Simulation summary

Tersoff (force field) predicts that SiGe7 (R3) has a volume of 20.6 Å³ per atom.
DFT-PBEsol predicts that the (010) surface plane of Ga2AlAs3 (Imm2) (18.1 Å film) has an electron affinity of 4.30 eV.
PBE+D3(BJ) predicts that a two-dimensional (2D) nanosheet of VSnS2Se2 (C2/m) (1 layer) has a cleavage energy of 0.41 J/m².
HSE06@PBE predicts that a two-dimensional (2D) nanosheet of W2S3Se (Pm) (2 layers) has a theoretical smallest direct gap of 2.176 eV.
DFT-PBEsol predicts that the (100) surface plane of Ga3PAs2 (I-4m2) (7.9 Å film) has an ionization potential of 5.04 eV.
SCAN gives the (001) surface plane of rock salt rubidium fluoride (Fm-3m) (17.2 Å film) an electron affinity of 0.34 eV.
SevenNet-0 (machine-learned potential) gives Ti2SnSiO8 (I-4m2) a highest zone-centre vibration of the computed cell of 899.2 cm⁻¹.
DFT (LDA) predicts that PdNiGeSi (P21) has a theoretical band gap of 0.00 eV.
DFT-PBE predicts that Cu3AgSO (R3m) has a volume of 17.2 Å³ per atom.
r2SCAN+rVV10 predicts that the (11-20) surface plane of InAl4P3As2 (R3m) (8.0 Å film) (remark: doubtful: it includes the strain energy of another functional's geometry) has a surface energy of 0.97 J/m².
DFT-PBEsol predicts that AuCuAl4 (I422) has a lattice constant a of 6.157 Å, a lattice constant c of 5.058 Å, a density of 6.381 g/cm³, a mean distance to the nearest neighbour of 2.613 Å and a shortest distance between two atoms of 2.529 Å.
DFT-PBE predicts that a neutral Si vacancy (site 2 of 4) in HfTiSi4 (Amm2) (30-atom cell, from the pure elements) (remark: doubtful: it includes the strain energy of another functional's geometry) has a defect formation energy of 0.57 eV.
PBE+D3(BJ) predicts that ScNbS2Se2 (Pm) has a density of states within about 0.4 eV of the Fermi level of 0.227 states/eV per atom.
DFT-PBEsol predicts that GeSiO4 (Cmmm) has a volume of 8.6 Å³ per atom.
SevenNet-l3i5 (machine-learned potential) gives elemental rhodium (Rh) (Fm-3m) a volume of 14.2 Å³ per atom. When it is measured, the volume is 13.75 Å³/atom (diffraction).
r2SCAN+D3(BJ) predicts that Na3Li3Cl4Br2 (C2/m) (remark: doubtful: it includes the strain energy of another functional's geometry) has an energy of formation of -2.06 eV per atom.
DFT-PBEsol gives elemental selenium (Se) (Pbam) (remark: doubtful: differences from other cells or methods may come from unequal k-meshes, smearings or other settings) a mean distance to the nearest neighbour of 2.511 Å and a shortest distance between two atoms of 2.511 Å.
GLLB-SC gives Ga5P2As3 (Imm2) a hole mass (harmonic mean over directions) of 0.188 m_e.
DFT (r2SCAN) predicts that ScCoSi (Fmmm) has a density of states within about 0.4 eV of the Fermi level of 0.692 states/eV per atom.
DFT-PBE predicts that the neutral nitrogen interstitial in hexagonal close-packed aluminium (36-atom cell, from the pure elements) (remark: doubtful: it includes the strain energy of another functional's geometry) has a defect formation energy of -1.06 eV.
WC gives rock salt yttrium monoantimonide a density of states within about 0.4 eV of the Fermi level of 0.167 states/eV per atom.
PET-MAD-S 1.6 (machine-learned potential) predicts that NbMoN2 (P-6m2) has an elastic constant C44 of 121.9 GPa, a Poisson's ratio (Hill average) of 0.263, a longitudinal speed of sound in a polycrystal of 7.222 km/s, a transverse speed of sound in a polycrystal of 4.095 km/s and an elastic Debye temperature of 619.1 K.
BLYP gives the (11-20) surface of GeSi3 (R3m) (5.9 Å film, hydrogen-capped) an ionization potential of 4.60 eV.
DFT (r2SCAN) gives a neutral W vacancy (site 2 of 2) in Hf3W3C5 (Cm) (33-atom cell, from the pure elements) a defect formation energy of 2.86 eV.